DFT results

Cs1 In1 Mo1 O8 W1 (P3m1, no. 156) by RPBE => ΔEf -2.0 eV/atom
Bi1 O2 Te1 Y1 (I4mm, no. 107), +2.4% axial strain along [100] at fixed cross-section by PBE+D3(BJ) => average nearest-neighbor distance 2.506 Å, shortest Te–X distance (X in the first shell) 3.413 Å, longest Te–X distance (X = first-shell neighbor) 4.313 Å
Ag1 Re1 (Cmmm, no. 65) by RPBE => ΔEf 0.7 eV/atom
Ag (Fm-3m) by r2SCAN => elastic tensor component C44 45.62 GPa, ν_VRH 0.369, longitudinal sound velocity vl (polycrystalline) 3.731 km s⁻¹, vt (polycrystal) 1.700 km s⁻¹, elastic Debye temperature θD 220.6 K; vs experiment: C44 43.7 GPa (single crystal, 293 K, isothermal), Poisson's ratio 0.367 (293 K, isotropic aggregate), longitudinal speed of sound 3.65 km/s (isotropic), transverse speed of sound 1690 m/s (fcc), Debye temperature 215 K (representative value)
orthorhombic calcium chloride (Pnnm, no. 58), under biaxial strain of -2% in the (100) plane by PBEsol => volume 27 Å³ per atom; vs experiment: unstrained CaCl2 (Pnnm): volume 28.09 Å³/atom (diffraction)
Cu1 Li1 O2 (C2/m, no. 12), at p = 10 GPa by PBE => calculated band gap 0.2 eV
Pt1 S1 Se1, 2D sheet by PBEsol => calculated Eg (direct) 1.605 eV
In3GaSb2P2 (Cmm2), at 3 GPa by optB86b-vdW => volume 27 Å³ per atom
Ba2 Nb1 O6 Sb1 (P4/mmm, no. 123) by MACE-MPA-0 (machine-learned potential) => lowest q = 0 optical phonon frequency ν_opt (minus sign if imaginary) -130.2 1/cm
MoReSe4, sheet by LDA => E_vac − EF 4.5 eV
Cd1 Pb3 Se1 Te3 (Pmmm, no. 47), -3.6% axial strain along [010] at fixed cross-section by PBEsol (remark: doubtful) => energy relative to the unstrained structure 17.39 meV per atom
Mo1 N3 Ti2 (Immm, no. 71), at p = 4 GPa by LAK => mean density of states in a window of roughly ±0.2 eV centred on EF 0.401 states/eV per atom
MgZnO2 (P3m1), -3% biaxial strain in the (0001) plane by GW (G0W0 from PBE) => calculated Eg (direct) 3.602 eV; vs experiment: MgZnO2 (alloy, P63mc): band gap 4.5 eV (film)
KScF4 (potassium tetrafluoroscandate) (I-4m2, no. 119), using the KGaF4 cell parameters by PBE => calculated band gap 6.4 eV
Ge2 N4 Si1 (Cc, no. 9), uniaxial [010] strain of -1% by r2SCAN => volume 11 Å³ per atom
Ta2Se5 (P2/m) by PET-MAD-S 1.6 (machine-learned potential) => relative total energy (Cmmm phase taken as zero) -7.38 meV per atom
K2SeBr6 (Fm-3m), at 2 GPa by LDA (remark: doubtful) => hole effective mass (harmonic mean over directions) 0.749 m0
TaNb3Sb4 (Pmm2) by PET-MAD-S 1.6 (machine-learned potential) (remark: without LO-TO splitting) => top zone-centre optical mode 239 1/cm
KNaBeF4 (P63) by PBEsol => calculated Eg (direct) 6.324 eV
K1 La1 O6 Ti2 (Pmm2, no. 25), using the KLaHf2O6 cell parameters by PBEsol => electron band mass 1.26 m0
Li2VCoS4 (C2/m) by PBEsol => mean density of states in a window of roughly ±0.2 eV centred on EF 0.406 states/eV per atom, spin polarization ratio near the Fermi energy 73.54 %, maximum spin magnetic moment on a single atom 1.531 Bohr magnetons
ordered Mg0.4Cd0.2Zn0.4Te (Imm2, no. 44) by r2SCAN+D3(BJ)-ATM => ΔEf -0.7 eV/atom
Mo1 Si2 Ti1 (P21/m, no. 11) by MACE-MPA-0 (machine-learned potential) (remark: doubtful: it relaxed to a cell whose proportions differ from the given one's by over 8%) => bulk modulus 167 GPa
Al1 B5 N6 (P3m1, no. 156), uniaxial [1-100] strain of +2% by GW (G0W0 from PBE) => calculated band gap 4.9 eV